Calculated properties

With r²SCAN, we obtain for PtNiSi (space group F-43m) an atomic volume of 14.5 Å³ per atom.
With r²SCAN, we obtain for hexagonal BiAuBa (space group P6_3/mmc, no. 194) (at 1 GPa) an atomic volume of 32.2 Å³ per atom. Experiment gives BiAuBa (P63/mmc) at ambient pressure a volume of 31.84 Å³/atom (diffraction).